RuCuAl4 [C2/m], +3% uniaxial strain along [100], other dimensions held by r2SCAN -> density of states within about 0.2 eV of the Fermi level 0.220 states/eV per atom, uniaxial stress, positive in tension 7.138 GPa
intermetallic Pt5Cu [P-62m, hexagonal] by r2SCAN -> density of states within about 0.2 eV of the Fermi level 1.556 states/eV per atom, shear modulus (Hill average) 58.12 GPa, Young's modulus (Hill average) 161.7 GPa, elastic constant C11 363.2 GPa, elastic constant C12 216.4 GPa, elastic constant C13 183.1 GPa
iridium nickel silicide (IrNiSi4) [R-3m, rhombohedral], +1.6% uniaxial strain along [0001], other dimensions held by LAK -> density of states within about 0.2 eV of the Fermi level 0.183 states/eV per atom
intermetallic VRhAu [I4mm, tetragonal], on the lattice of NbRhAu by N12 -> density of states within about 0.2 eV of the Fermi level 0.976 states/eV per atom, mean Fermi velocity 2.183 10⁵ m/s, spin polarisation near the Fermi level 1.31 %, largest spin moment on one atom 0.137 μB
intermetallic CoCuAl2 [I4/mmm, tetragonal], +2% uniaxial strain along [110] by WC -> density of states within about 0.2 eV of the Fermi level 0.483 states/eV per atom
LiNbPt2 [P4/mmm], +1% biaxial strain in the (001) plane by r2SCAN -> density of states within about 0.2 eV of the Fermi level 0.578 states/eV per atom, mean Fermi velocity 5.691 10⁵ m/s, energy relative to the unstrained cell 2.252 meV/atom, mean in-plane stress, positive in tension 2.133 GPa
delafossite PdCoO2 [R-3m, rhombohedral], -1% uniaxial strain along [0001] by r2SCAN+SOC -> density of states within about 0.2 eV of the Fermi level 0.118 states/eV per atom
intermetallic Pd2AuCuSn4 [P-3m1, trigonal], on the lattice of Co2AuCuSn4 by r2SCAN+rVV10 -> density of states within about 0.2 eV of the Fermi level 0.312 states/eV per atom
Y4Sb3S [Pmm2, orthorhombic] by BEEF-vdW -> density of states within about 0.2 eV of the Fermi level 0.363 states/eV per atom
SnSe2 (stannic selenide) [R-3m, rhombohedral], on the lattice of PtSe2 by vdW-DF2 -> density of states within about 0.2 eV of the Fermi level 0.123 states/eV per atom
Ta6Mo [I4/mmm], at 1.5 GPa by LDA (VWN) -> density of states within about 0.2 eV of the Fermi level 1.198 states/eV per atom
Co5Ni2 [I4/mmm], at 2 GPa by r2SCAN -> density of states within about 0.2 eV of the Fermi level 0.819 states/eV per atom, spin polarisation near the Fermi level -66.45 %, largest spin moment on one atom 1.890 μB
zirconium selenide (Zr3Se2) [I4/mmm, tetragonal], at 4.5 GPa by HSE06+D3(BJ) -> density of states within about 0.2 eV of the Fermi level 0.307 states/eV per atom
Te3Se4 [C2/m, monoclinic], at 4.5 GPa by rev-vdW-DF2 (remark: doubtful: it relaxed to a cell whose proportions differ from the given one's by over 8%) -> density of states within about 0.2 eV of the Fermi level 0.444 states/eV per atom
Mo2RhPt [Cmmm], +4.5% shear strain between [100] and [010] by r2SCAN -> density of states within about 0.2 eV of the Fermi level 0.679 states/eV per atom, mean Fermi velocity 4.908 10⁵ m/s, energy relative to the unstrained cell 18.03 meV/atom, shear stress 8.659 GPa
Ti3NbC2N2 [R-3m, rhombohedral], at 12 GPa by r2SCAN -> density of states within about 0.2 eV of the Fermi level 0.347 states/eV per atom
palladium lead phosphide (Pd7PbP2) [I4/mmm, tetragonal], -2.4% biaxial strain in the (001) plane by r2SCAN (remark: doubtful) -> density of states within about 0.2 eV of the Fermi level 0.395 states/eV per atom
intermetallic Ir2Rh3Ag [P3m1, trigonal], -1.5% uniaxial strain along [0001] by SCAN -> density of states within about 0.2 eV of the Fermi level 1.136 states/eV per atom
Ta2HfS2Se4 [P3m1, trigonal] by r2SCAN+D3(BJ) -> density of states within about 0.2 eV of the Fermi level 0.570 states/eV per atom
copper manganese fluoride (Cu2MnF6) [C2/m, monoclinic] by PBEsol+SOC -> density of states within about 0.2 eV of the Fermi level 0.422 states/eV per atom, largest spin moment on one atom 3.634 μB, largest orbital moment on one atom, in size 0.072 μB
NiAgBr6 [C2/m] by mBEEF -> density of states within about 0.2 eV of the Fermi level 0.543 states/eV per atom
IrAl2 [Fm-3m], -2% uniaxial strain along [111] by r2SCAN -> density of states within about 0.2 eV of the Fermi level 0.396 states/eV per atom, mean Fermi velocity 8.910 10⁵ m/s, energy relative to the unstrained cell 3.117 meV/atom, uniaxial stress, positive in tension -2.968 GPa
intermetallic HfSn2 [Cmcm, orthorhombic], +4.5% shear strain between [001] and [010] by r2SCAN -> density of states within about 0.2 eV of the Fermi level 0.345 states/eV per atom, energy relative to the unstrained cell 7.407 meV/atom, shear stress 2.191 GPa
intermetallic Sr2Zn3Ga4Pb [P-4m2, tetragonal], +1.6% uniaxial strain along [110] by r2SCAN -> density of states within about 0.2 eV of the Fermi level 0.325 states/eV per atom, energy relative to the unstrained cell 1.066 meV/atom, uniaxial stress, positive in tension 1.200 GPa
LuNi2 Laves phase [Fd-3m, cubic] by optPBE-vdW -> density of states within about 0.2 eV of the Fermi level 0.658 states/eV per atom
intermetallic Pd4InGa5 [Cm, monoclinic] by rMS-RPBEl -> density of states within about 0.2 eV of the Fermi level 0.280 states/eV per atom
hafnium vanadium nickel silicide (HfVNi4Si4) [Cmmm, orthorhombic], on the lattice of HfZrNi4Si4 by PBEsol+SOC -> density of states within about 0.2 eV of the Fermi level 0.647 states/eV per atom, largest spin moment on one atom 1.196 μB, largest orbital moment on one atom, in size 0.003 μB
FeAl [Pm-3m], +2% uniaxial strain along [110] by HSE06 (remark: doubtful: the cells may be in different spin or electronic states, so their differences needn't come from the stated change) -> density of states within about 0.2 eV of the Fermi level 0.316 states/eV per atom, spin polarisation near the Fermi level -42.75 %, largest spin moment on one atom 2.564 μB [expt.: unstrained FeAl (Pm-3m): ordered moment 0 μB (for Fe)]
ruthenium iridium silicide (RuIr4Si5) [Cmmm, orthorhombic] by r2SCAN -> density of states within about 0.2 eV of the Fermi level 0.300 states/eV per atom
BaVS3 [Pm-3m] by mBEEF -> density of states within about 0.2 eV of the Fermi level 0.806 states/eV per atom, spin polarisation near the Fermi level 93.29 %
Mn3Si [P63/mmc] by SCAN+rVV10 (remark: not the ground state) -> density of states within about 0.2 eV of the Fermi level 0.616 states/eV per atom, spin polarisation near the Fermi level -35.51 %, largest spin moment on one atom 1.716 μB [expt.: Mn3Si (Fm-3m): ordered moment 1.72 μB (single crystal, for Mn, single-crystal neutron diffraction)]
intermetallic TiWPtCu [Pm, monoclinic] by HSE06 -> density of states within about 0.2 eV of the Fermi level 0.403 states/eV per atom